Calculated properties

At the SevenNet-l3i5 (machine-learned potential) level, AsAuO2 (P21/m) (biaxially strained by -0.8% in the (001) plane) (remark: doubtful: it relaxed to a cell whose proportions differ from the given one's by over 8%) shows a volume of 16.4 Å³/atom. According to r²SCAN, 9R-SZn has a volume of 19.6 Å³/atom. Measurements on SZn (8-layer polytype, P63mc) find a volume of 19.71 Å³/atom (diffraction). According to HSE06, BaAg2Se2 (P-3m1) has a theoretical band gap of 1.57 eV. At the PBEsol+D3 level, As2GaIn2Sb (P-3m1) (+2.25% [0001]/[1-100] shear strain) shows a density of states within about 0.2 eV of the Fermi level of 0.480 states/eV per atom. According to r²SCAN, BrI2Lu (P21/m) has a lowest optical phonon at the zone centre (negative if imaginary) of 23.31 cm⁻¹, a mean electronic relative permittivity of 3.814 and a long-wavelength refractive index (mean over directions) of 1.953. At the r²SCAN level, Al3As2Ga3P4 (P3m1) shows an electron effective mass of 0.36 m_e. At the N12 level, AuLaO2 (R-3m) (biaxially strained by +0.5% in the (0001) plane) shows a lowest optical phonon at the zone centre (negative if imaginary) of 83.23 cm⁻¹. According to r²SCAN, TaW3 (Immm) has a lattice constant a of 3.196 Å, a lattice constant b of 4.516 Å, a lattice constant c of 9.049 Å, a density of 18.63 g/cm³ and a mean distance to the nearest neighbour of 2.750 Å. At the PBEsol level, IrRu7 (P-6m2) shows a bulk modulus of 354 GPa. According to PBEsol, C2Hf3 (R3m) has a volume of 14.6 Å³/atom. At the HSE06 level, BaHfP2 (R-3m) shows a lowest optical phonon at the zone centre (negative if imaginary) of 83.09 cm⁻¹. At the SevenNet-0 (machine-learned potential) level, CsF3Sr (R-3c) shows a volume of 22.4 Å³/atom. According to PBEsol, HfFeNiSi2 (I-4m2) has an elastic constant C33 of 338.1 GPa, an elastic constant C44 of 112.2 GPa, a Poisson's ratio (Hill average) of 0.275, a longitudinal speed of sound in a polycrystal of 6.205 km/s, a transverse speed of sound in a polycrystal of 3.457 km/s and an elastic Debye temperature of 485.5 K. According to PBEsol, NaInS2 (R-3m) has a density of 4.045 g/cm³, a mean distance to the nearest neighbour of 2.694 Å, a lattice constant a of 3.800 Å, a lattice constant c of 19.89 Å and a mean distance from the Na site to its 6 nearest neighbours of 2.875 Å. Experiment gives NaInS2 (R-3m) a = 3.803, c = 19.89 Å (α-NaFeO2 type, X-ray diffraction). At the HISS level, CaMg2O4V (Cmmm) (remark: not the ground state) shows a magnetic moment of 0.38 μB/atom. At the HLE17 level, ordered AlAs0.2Sb0.8 (I-4) shows a hole mass (harmonic mean over directions) of 0.219 m_e.